DFT results

beta-Ga2Se3(010) (Cc), 11.7 Å thick film by PBEsol → theoretical E_g 1.3 eV [measured: bulk Ga2Se3 (β, Cc): band gap = 1.96 eV (300 K, indirect, electroabsorption)]
MgZnF4 (Cmmm), (100) surface, 16.8 Å film by PBE0@PBE → theoretical E_g 7.4 eV
GeSb2Se2Te2 (R3m), sheet, 1 layer by optB88-vdW → theoretical E_g 0.2 eV
baddeleyite O2Ti(001), 7.4 Å thick film by HSE06 → theoretical E_g 4.5 eV [measured: bulk O2Ti (phase not stated): band gap = 3.0 eV (bulk)]
CdS2SeTeZn3 (Cm) by mBJ → theoretical E_g 1.8 eV
Cl2LiNa (P4/mmm) by PBE0@PBE → theoretical E_g 7.7 eV
Ga2TeSe (P3m1) by r2SCAN+rVV10 → theoretical E_g 0.6 eV [measured: GaTe0.5Se0.5 (alloy, monoclinic, C2/m): band gap = 1.8 eV (nanostructure, photoluminescence)]
MgAgAs-type LuNiSb(110), 4.4 Å thick film by PBE → theoretical E_g 0.2 eV